Computed values

Task: estimate the GGA-PBE result for FeCa2SbO6 (No. 11) (at 3 GPa) (remark: not the ground state).
Answer: a-axis length 5.473 Å, b lattice parameter 7.701 Å, unit-cell parameter c 5.622 Å, density 4.958 g/cm3, mean nearest-neighbour distance 2.057 Å and shortest Fe nearest-neighbour distance 1.976 Å

Task: estimate the rVV10 result for MgGe2HfO5 (P3m1) (at 0.5 GPa).
Answer: a-axis length 3.249 Å, unit-cell parameter c 14.83 Å, density 5.242 g/cm3, mean nearest-neighbour distance 2.047 Å and average distance from the Hf site to its 6 nearest neighbors 2.117 Å

Q: What does PBE+U give for Ni2CaO3 (No. 71)?
A: The a-axis length is 3.113 Å, the b lattice parameter is 4.495 Å and the unit-cell parameter c is 9.260 Å.

Task: estimate the PBE+D3(BJ) result for AlCl3 (C2/m) (-2.4% biaxial strain in the (001) plane).
Answer: a-axis length 5.799 Å, b lattice parameter 10.04 Å, unit-cell parameter c 6.219 Å, density 2.569 g/cm3, mean nearest-neighbour distance 2.314 Å and shortest Cl nearest-neighbour distance 2.314 Å
As measured, AlCl3 (C2/m) has a = 5.914, b = 10.234, c = 6.148 Å (diffraction structure refinement, on the paper's own axes). As measured, unstrained AlCl3 (C2/m) has a density of 2.44 g/cm³ (288 to 298 K).

Q: What does GGA-PBE give for Ni3Co3Fe2 (No. 166)?
A: The a-axis length is 4.009 Å, the unit-cell parameter c is 19.42 Å, the density is 8.562 g/cm3 and the mean nearest-neighbour distance is 2.409 Å.

Q: What does GGA-PBEsol give for YSc6N7 (R-3m)?
A: The a-axis length is 3.203 Å, the unit-cell parameter c is 54.92 Å, the density is 4.663 g/cm3, the mean nearest-neighbour distance is 2.258 Å, the shortest Y nearest-neighbour distance is 2.350 Å and the longest center-to-vertex distance in the Y coordination polyhedron is 2.350 Å.

Q: What does GGA-PBE give for NbTa2N3 (No. 26) (+1.5% biaxial strain in the (100) plane)?
A: The a-axis length is 2.904 Å, the b lattice parameter is 9.198 Å, the unit-cell parameter c is 5.314 Å, the density is 11.63 g/cm3, the mean nearest-neighbour distance is 2.105 Å and the shortest N nearest-neighbour distance is 2.054 Å.

Task: estimate the rVV10 result for MoCrSe6 (Pm) (at 4.5 GPa).
Answer: a-axis length 5.551 Å, b lattice parameter 6.796 Å, unit-cell parameter c 5.910 Å, density 5.298 g/cm3, mean nearest-neighbour distance 2.245 Å and shortest Cr nearest-neighbour distance 2.153 Å

Q: What does PBE+U give for Mn3Cu3O8 (R-3m)?
A: The a-axis length is 5.991 Å and the unit-cell parameter c is 14.52 Å.

Q: What does GGA-PBE give for ZrHf3O8 (No. 115) (+2.4% biaxial strain in the (001) plane)?
A: The a-axis length is 3.684 Å, the unit-cell parameter c is 10.39 Å, the density is 8.884 g/cm3, the mean nearest-neighbour distance is 2.091 Å, the shortest Hf nearest-neighbour distance is 2.088 Å and the longest center-to-vertex distance in the Hf coordination polyhedron is 2.089 Å.

Q: What does GGA-PBE give for V2La3B3C3 (No. 176)?
A: The a-axis length is 8.820 Å and the unit-cell parameter c is 5.218 Å.

Q: What does GGA-PBE give for a nanosheet of ReMoS2Se2?
A: The a-axis length is 3.189 Å, the b lattice parameter is 5.651 Å, the mean nearest-neighbour distance is 2.438 Å, the separation of the outermost nuclei along the surface normal is 3.424 Å, the shortest Re nearest-neighbour distance is 2.372 Å and the longest center-to-vertex distance in the Re coordination polyhedron is 2.550 Å.